Simulation summary

| compound | symmetry | case | functional | remark | volume [Å³/atom] | observed |
|---|---|---|---|---|---|---|
| ScGaB<sub>2</sub>O<sub>6</sub> | R-3, No. 148 | - | r2SCAN meta-GGA | - | 9.3 | - |
| ScAl<sub>6</sub>BSb<sub>8</sub> | P3m1, No. 156 | - | SevenNet-l3i5 (machine-learned potential) | - | 29.2 | - |
| In4Al2N3As3 | P3m1 | - | DFT (PBEsol) | - | 19.5 | - |
| Ag<sub>3</sub>AsSe<sub>4</sub> | P-43m, No. 215 | - | PET-MAD-S 1.6 (machine-learned potential) | - | 26.3 | - |
| Pt<sub>2</sub>Ag<sub>3</sub> | I4/mmm, No. 139 | - | DFT (PBEsol) | - | 15.9 | - |
| Cr<sub>3</sub>Pt<sub>13</sub> | Amm2, No. 38 | - | r2SCAN meta-GGA | not the ground state | 15.0 | - |
| TaNbPd<sub>6</sub> | P2<sub>1</sub>/m, No. 11 | at 2 GPa | r2SCAN meta-GGA | - | 15.2 | - |
| PbHg<sub>3</sub>SSe<sub>3</sub> | P3m1, No. 156 | (0001)-plane biaxial strain: -1.5% | vdW-DF3-opt2 | - | 30.5 | - |
| SrZrSb | I4/mmm, No. 139 | (001)-plane biaxial strain: +2.4% | MACE-MPA-0 (machine-learned potential) | - | 30.1 | - |
| Ru4Fe2NiAl7 | C2/m | - | DFT (PBEsol) | - | 12.6 | - |
| V3In | P4/mmm | - | HISS | - | 14.8 | - |
| Sr<sub>2</sub>Au<sub>6</sub>Pb | Fm-3m, No. 225 | - | DFT (PBEsol) | - | 24.0 | - |
| GdAgOSe | P4/nmm, No. 129 | - | HSE06 hybrid DFT | - | 18.7 | - |
| LuFe<sub>2</sub>CoC | P4/mmm, No. 123 | - | HSE06 hybrid DFT | - | 13.4 | - |
| HfSi2 | P6222 | - | DFT-LDA | - | 15.4 | HfSi2 (Cmcm): volume 16.23 Å³/atom (diffraction) |
| CrWCo<sub>10</sub> | Cm, No. 8 | - | PET-OMat-S (machine-learned potential) | - | 11.2 | - |
| PtLi<sub>8</sub> | I4/mmm, No. 139 | (001)-plane biaxial strain: -1.2% | PET-OMAD-S (machine-learned potential) | - | 16.4 | - |
| TaCrIr<sub>6</sub> | P4/mmm, No. 123 | - | DFT (PBEsol) | - | 14.1 | - |
| SrAg<sub>6</sub>As<sub>2</sub> | P4/mmm, No. 123 | at 12 GPa | OFR2 | - | 17.4 | - |
| Sr<sub>2</sub>Ni<sub>2</sub>SnSi<sub>3</sub> | Cm, No. 8 | [100] axis strained uniaxially by +0.75% | DFT (PBEsol) | - | 19.3 | - |
| KAuPSe<sub>3</sub> | C2/m, No. 12 | [100] axis strained uniaxially by +1.2% | HSE06 hybrid DFT | - | 28.9 | - |
| Pd<sub>7</sub>Pb | Fm-3m, No. 225 | at 6 GPa | EAM (force field) | - | 15.7 | - |
| TaNb<sub>6</sub> | I4/mmm, No. 139 | (001)-plane biaxial strain: +2.4% | HSE06 hybrid DFT | - | 18.2 | - |
| Ti<sub>2</sub>Ag<sub>5</sub> | R-3m, No. 166 | - | EAM (force field) | - | 17.4 | - |
| Mn<sub>2</sub>Au<sub>4</sub>Ag<sub>3</sub> | C2/m, No. 12 | - | HSE06 hybrid DFT | - | 17.3 | - |
| MgTiO<sub>3</sub> perovskite | Pnma, No. 62 | - | HSE06 hybrid DFT | - | 9.8 | MgTiO3 (R-3): volume 10.25 Å³/atom (diffraction) |
| BaIr2BAs | I4mm | - | PET-OMAD-S (machine-learned potential) | - | 19.0 | - |
| α′-CoFe | - | - | optB86b-vdW | - | 11.2 | volume 11.66 Å³/atom (diffraction) |
| Y<sub>3</sub>Ni<sub>4</sub>As<sub>4</sub> | Immm, No. 71 | - | r2SCAN meta-GGA | - | 17.1 | - |
| Ba<sub>2</sub>PbTe<sub>3</sub> | P-3m1, No. 164 | (0001)-plane biaxial strain: +1% | PET-MAD-S 1.6 (machine-learned potential) | - | 40.9 | - |
| In6As5Sb | P3m1 | - | r2SCAN+D3(BJ) | - | 29.2 | - |
| V<sub>5</sub>Rh<sub>6</sub>Ni | Immm, No. 71 | [100] axis strained uniaxially by -1% | HSE06 hybrid DFT | - | 13.0 | - |